compound, space group, functional, volume [Å³ per atom], experiment
La2(CN2)NBr, "Cmmm, #65", DFT (r2SCAN), 19, -
Sb2OS2, P21/m, optB86b-vdW, 21, Sb2OS2 (P-1): volume 22.01 Å³/atom (diffraction)
NaSi2P3, Cmc21, r²SCAN+rVV10, 21, -
Rb2Cd3InAs4, "Cm, #8", r²SCAN+rVV10, 29, -
Rh3Cd2Sn, "P-3m1, #164", DFT-PBEsol, 16, -
CsZnAuCl4, "C2, #5", r²SCAN+rVV10, 31, -
Li2Br3O2(ClO2), P1, r²SCAN+rVV10, 19, -
potassium dichloroargentate(I), "Pmn2_1, #31", r²SCAN+rVV10, 25, -
MoPoO4(SO4), "P3m1, #156", DFT (r2SCAN), 14, -
Y4Al2Te, "I-42d, #122", DFT (r2SCAN), 27, -
K2CaSnTe4, "I-42m, #121", r²SCAN+rVV10, 35, -
ordered In0.5Ga0.5Te, "R3m, #160", DFT (r2SCAN), 35, -
bismuth(I) bromide, "C2/m, #12", r²SCAN+rVV10, 35, -
YbB2C2, "Pbcn, #60", DFT (r2SCAN), 11, -
RbLa2CuTe4, Cmcm, DFT (r2SCAN), 36, -
TlBiF6, "R-3, #148", DFT (r2SCAN), 17, -
MgPd4In3, "Im-3m, #229", DFT-PBEsol, 17, -
mercury polonide, "Fm-3m, #225", r²SCAN+rVV10, 30, volume 30.52 Å³/atom (diffraction)
Li5Nb5W3O24, "R3, #146", DFT (r2SCAN), 11, -
Tl3(BH4)Br2, P3m1, DFT (r2SCAN), 23, -
Cs2Ag3BH4, "P3, #143", r²SCAN+rVV10, 22, -
disilver telluride, "P2_1/c, #14", hybrid DFT (HSE06), 26, "volume 22.58 Å³/atom (295 K, diffraction)"
potassium hexachlorohafnate(IV), "I4/m, #87", r²SCAN+rVV10, 27, -
CsPtPb, "P2_1/m, #11", DFT-PBEsol, 34, -